How well do first-principles methods describe WO3N2H4 (P3221)?

Volume: experiment: 8.96 Å³/atom (100 K, diffraction) | calculated: r2SCAN+U+rVV10 8.77 Å³/atom; r2SCAN+rVV10 8.78 Å³/atom